DFT results

compound	space group	system	measured	theory	remark	net magnetization [μB/atom]
Co5Mn	P4/mmm, no. 123	(101) facet, 7.1 Å film	-	DFT-PBEsol	doubtful	1.35
Al4CrRu5	P4/mmm, no. 123	(101) facet, 11.6 Å film	-	DFT-r2SCAN	doubtful	0.22
GdPPt	P-6m2, no. 187	(11-20) facet, 6.2 Å film	-	DFT-r2SCAN	-	2.36
Ag3Ni5	Fmmm, no. 69	-	-	DFT-PBEsol	-	0.27
Fe4Zn3	-	(001)-cut slab, about 10 Å thick ({100} on the underlying cubic axes), with In for the outermost Zn	-	DFT (LDA)	-	1.14
AlMn2Si	P4/mmm, no. 123	-	-	HISS	-	1.52
CuF6MgNa	P312, no. 149	(11-20) facet, 10.3 Å film	-	r²SCAN+rVV10	doubtful: the run may have ended in a false, metastable or unconverged electronic or spin state	0.11
Fe5GeNi6	-	(001)-cut slab, about 10 Å thick (on the ordered crystal's own axes)	-	DFT-HSE06	-	1.58
FeLaMnSi2	I-4m2, no. 119	(100) facet, 7.9 Å film	-	HSEsol	-	1.27
MnCu2In	Fm-3m	-	saturation moment per atom 1 μB (moment per Mn)	DFT (LDA)	-	0.90
Ba2MnSe6Ti	-	(10-10)-cut slab, about 12 Å thick, with Te for the outermost Se	-	DFT (LDA)	-	0.27
MnAgZn	P4/nmm	(100) surface, 4.2 Å film	-	DFT (LDA)	doubtful: the cell's symmetry or starting geometry may have kept it from a lower structure	0.12